r2SCAN meta-GGA gives K2NiF4-type Sr₂TiO₄ a cell volume per atom of 13.6 Å³/atom. When Sr2TiO4 (I4/mmm) is measured, the volume is 13.58 Å³/atom (diffraction). r2SCAN meta-GGA predicts that BaTiN₂ (P2₁/c, No. 14) has a net magnetization of 0.00 Bohr magnetons per atom. r2SCAN meta-GGA gives Hf₃Co (Cmcm, No. 63) a density ρ of 12.87 g cm⁻³, a decomposition energy ΔE_d (compound minus competing phases) of 49 meV atom⁻¹, an energy of cohesion of 6.11 eV per atom and a D(E_F) of 0.97 per eV per atom. HSE06 hybrid DFT predicts that Cu₁₆RuMo₇O₃₂ (P1, No. 1) has a theoretical E_gap of 1.00 eV. r2SCAN+rVV10 gives KCdBr₃ (C2/c, No. 15) a net magnetization of 0.00 Bohr magnetons per atom. r2SCAN meta-GGA gives TaFeP (Pnma, No. 62) a density ρ of 11.92 g cm⁻³, a decomposition energy ΔE_d (compound minus competing phases) of -47 meV atom⁻¹, an energy of cohesion of 6.07 eV per atom and a D(E_F) of 0.23 per eV per atom. r2SCAN+rVV10 predicts that NaZr₅Te₁₀ (P-1, No. 2) has a heat of formation of -1.07 eV per atom. r2SCAN+rVV10 predicts that TaFeSi (Pnma, No. 62) has a net magnetization of 0.00 Bohr magnetons per atom. HSE06 hybrid DFT predicts that InP3O9 (Cc) has a theoretical E_gap of 6.64 eV. Measurements on InP3O9 (phase not stated) find a band gap of 5.6 eV. optB86b-vdW gives Ta2S (Cmcm) (no spin) a heat of formation of -0.61 eV per atom. r2SCAN+U gives Fe₂GaO₂(BO₃) (Pbam, No. 55) a density ρ of 5.10 g cm⁻³ and a decomposition energy ΔE_d (compound minus competing phases) of -11 meV atom⁻¹. r2SCAN meta-GGA gives TmRu (Pm-3m, No. 221) a heat of formation of -0.48 eV per atom. r2SCAN meta-GGA gives Y4ZrN5 (I4/m) a cell volume per atom of 14.0 Å³/atom. r2SCAN meta-GGA gives PrNi₂Pt₃ (P6/mmm, No. 191) a cell volume per atom of 16.7 Å³/atom. r2SCAN meta-GGA gives a (10-10) slab of DyPt₂In (P6₃/mmc, No. 194) an E_surf of 1.39 J/m^2. r2SCAN meta-GGA predicts that a (0001) slab of Mn₃Pd₅Sn₂ (R-3m, No. 166) has a WF of 3.85 eV.